| formula | symmetry | theory | mean atomic volume [Å³/atom] | measured |
|---|---|---|---|---|
| Cu2HgSnSe2S2 | C2, no. 5 | HSE06+D3 | 22.1 | - |
| titanium niobium carbide (Ti5NbC3) | C2/m, no. 12 | r²SCAN | 13.3 | - |
| titanium molybdenum carbide (Ti2Mo2C3) | R-3m, no. 166 | r²SCAN | 11.1 | - |
| BaPbGeO4 | P212121 | r²SCAN | 17.5 | - |
| Cr-Ni-Sn compound CrNi6Sn | P4/mmm, no. 123 | r²SCAN | 11.7 | - |
| Ag8Mg16Al7SbTe32 | I-42m, no. 121 | HSEsol | 31.8 | - |
| Sc3GaN2 | P63/mmc | r2SCAN+rVV10 | 14.2 | - |
| Ba3V2O3S4 | P6_3, no. 173 | r²SCAN | 22.4 | volume 22.12 Å³/atom (293 K, diffraction) |
| potassium silver rhodium sulfide (KAg7Rh8S16) | Cm, no. 8 | r²SCAN | 19.4 | - |
| olivine-type MgMnGeO4 | - | HSE06 | 11.6 | - |
| Gd-Pt compound GdPt | Pnma, no. 62 | BEEF-vdW | 23.5 | volume 22.25 Å³/atom (diffraction) |
| CuGa3As2Te2 | C2, no. 5 | r2SCAN+rVV10 | 24.8 | - |
| Li2CaSiO4 | I-42m, no. 121 | HSE06 | 10.3 | volume 10.33 Å³/atom (diffraction) |
| K8Ag8Bi7ScCl40 | P-1, no. 2 | HSEsol | 30.6 | - |
| DyAsTe | Pnma, no. 62 | r²SCAN | 25.2 | volume 24.71 Å³/atom (153 K, diffraction) |
| zinc hafnium oxide (ZnHfO3) | R-3c, no. 167 | r²SCAN | 11.8 | - |